trigonal Ti9C2N4 (P-3c1) by r2SCAN => atomic volume 11 Å³/atom
orthorhombic TmCoO3 (Pnma) by r2SCAN+U => atomic volume 10 Å³/atom; vs experiment: volume 10.13 Å³/atom (diffraction)
monoclinic Pd4AuBi (C2/m) by r2SCAN => atomic volume 17 Å³/atom
monoclinic LaBi5O9 (Cm) by r2SCAN+rVV10 => atomic volume 17 Å³/atom